Computed values

With r2SCAN, we obtain for monoclinic S2 Se1 Sn4 Te1 (space group C2/m) an average of the 6 shortest interatomic distances from the Sn site of 3.005 Å.
With MACE-MPA-0+D3(BJ) (machine-learned potential), we obtain for hexagonal gallium(II) sulfide ((0001)-plane biaxial strain: +2%, cell clamped out of plane) (remark: without LO-TO splitting) a highest Γ-point phonon frequency of 340 cm^-1. In the lab, unstrained GaS (layered hexagonal, P63/mmc) shows a highest zone-centre phonon of 359 cm⁻¹ (Raman spectroscopy).
Calculations on tetragonal Ag2 Br1 I1 (space group P4/mmm) with HSE06 yield a theoretical VBM–CBM gap of 1.72 eV.
Calculations on AgCu5I6 (space group Pm) with PBE yield a volume of 29.3 A^3/atom.
With PBE, we obtain for trigonal Al1 B2 In1 N4 (space group P3m1) a volume of 9.4 A^3/atom.
Calculations on hexagonal Fe1 S6 Ta3 (space group P6322) (ISPIN = 1) with PBE yield a lattice constant a of 5.735 Å, a lattice parameter c of 11.64 Å, a mass per unit volume of 7.923 g/cm³ and an average nearest-neighbor distance of 2.358 Å. Measurements on Fe1 S6 Ta3 (ordered 2s-NbS2 superstructure, P6322) find a = 5.739, c = 12.289 Å (X-ray powder diffraction).
With r2SCAN, we obtain for orthorhombic N2 Nb1 Ta1 (space group Pmm2) a volume of 10.8 A^3/atom.
Calculations on delafossite YCuO2 (space group R-3m) with WC yield a volume of 15.1 A^3/atom.
Calculations on trigonal Ge6 Pb1 Sn1 (space group P3m1) (ε_biax = +2.25% in the (0001) plane) with AM05 yield a volume of 27.6 A^3/atom.
Calculations on monoclinic Ir1 Ni6 Pt1 Si8 (space group Pm) ((001)-plane biaxial strain: +2.4%, cell clamped out of plane) with GFN1-xTB (tight binding) (remark: doubtful: it relaxed to a cell whose proportions differ from the given one's by over 8%) yield a strain energy of 11.51 meV/atom and a mean in-plane stress σ∥ (positive = tensile) of 4.781 GPa.
With MACE-MPA-0 (machine-learned potential), we obtain for KLaZr2O6 (space group I-42m) a volume of 14.3 A^3/atom.
With r²SCAN+rVV10, we obtain for monoclinic Hf1 S1 Se1 (space group C2/m) (remark: without LO-TO splitting) a highest Γ-point phonon frequency of 315 cm^-1.
Calculations on cubic Li1 Mg1 Pt1 Sn1 (space group F-43m) with WC+SOC yield a density of states N(E) averaged over approximately EF ± 0.2 eV of 0.270 states/eV per atom and a mean carrier speed at the Fermi energy of 9.305 10⁵ m/s.
With PBEsol, we obtain for GdCo3B2 (space group P6/mmm) (-1.5% uniaxial strain along [0001]) (remark: doubtful) a strain energy of 1.657 meV/atom.
With r2SCAN, we obtain for cubic perovskite yttrium orthoaluminate (space group Pm-3m) (at a pressure of 5 GPa) a volume of 9.8 A^3/atom. Experiment gives YAlO3 (P63/mmc) at ambient pressure a volume of 12.34 Å³/atom (diffraction).
Calculations on tetragonal ZrTiO4 (zirconium titanate) (space group I-4m2) (ε_biax = -1% in the (001) plane) with LDA yield a CBM effective mass of 0.71 m_0.
With PBEsol, we obtain for Ti4CdAlC2 (space group P-6m2) (+1.6% biaxial strain in the (10-10) plane, other dimensions held) a theoretical VBM–CBM gap of 0.00 eV.
With LDA, we obtain for MnFe2Au (space group Pmm2) (remark: not the ground state; doubtful: it includes the strain energy of another functional's geometry) an enthalpy of formation of 0.30 eV/atom.
With PET-OMat-S (machine-learned potential), we obtain for tetragonal Co1 Si2 V1 (space group P4/mmm) (remark: without LO-TO splitting) a highest Γ-point phonon frequency of 397 cm^-1.
Calculations on monoclinic Al1 As4 B1 Ga2 (space group Pm) with PET-OMat-S+D3(BJ) (machine-learned potential) yield a compression modulus of 78 GPa.
With PBEsol, we obtain for monoclinic Pd1 Pt1 Si2 (space group P21/m) ((001)-plane biaxial strain: -3%, cell clamped out of plane) a density of states N(E) averaged over approximately EF ± 0.2 eV of 0.230 states/eV per atom and a mean in-plane stress σ∥ (positive = tensile) of -14.28 GPa.
Calculations on cubic Mg1 Sr1 (space group Pm-3m) (at a pressure of 4 GPa) with r²SCAN+D4 (remark: without LO-TO splitting) yield a highest Γ-point phonon frequency of 209 cm^-1.
With PBE, we obtain for orthorhombic NiGe (space group Pnma) a density of states N(E) averaged over approximately EF ± 0.2 eV of 0.300 states/eV per atom.
Calculations on orthorhombic Mg1 O3 Zn2 (space group Cmc21) (ε_biax = -3% in the (001) plane) with PBE (remark: doubtful) yield an orientationally averaged effective hole mass (harmonic average) of 0.761 m_0.